Computed values

ZrN (space group Fm-3m), under 9 GPa pressure
functional: PET-OMAD-S (machine-learned potential)
volume: 11 Å³ per atom
measured: ZrN (Fm-3m) at ambient pressure: volume 11.99 Å³/atom (diffraction)